Calculated properties

BaLaCu2Bi2 (P-3m1)
functional: PBEsol
density of electronic states g(E) within roughly 0.2 eV on either side of the Fermi level: 0.540 states/eV per atom
G_Hill: 30.68 GPa
VRH Young's modulus: 77.68 GPa
C11: 109.1 GPa
C12: 40.09 GPa
C13: 36.33 GPa

ZrOsIrAl (F-43m, #216)
functional: PBEsol
cell volume per atom: 15.4 A^3/atom

Cu₃Sc₃SiSe₈ (P-4, #81), -3.6% isotropic strain within the (001) plane
functional: HSE06
lattice strain perpendicular to the (001) planes: 5.028 %

CsCl-type CoFe, -1% isotropic strain within the (111) plane
functional: HSE06
cell volume per atom: 11.6 A^3/atom
measured: unstrained CoFe (Pm-3m): volume 11.66 Å³/atom (diffraction)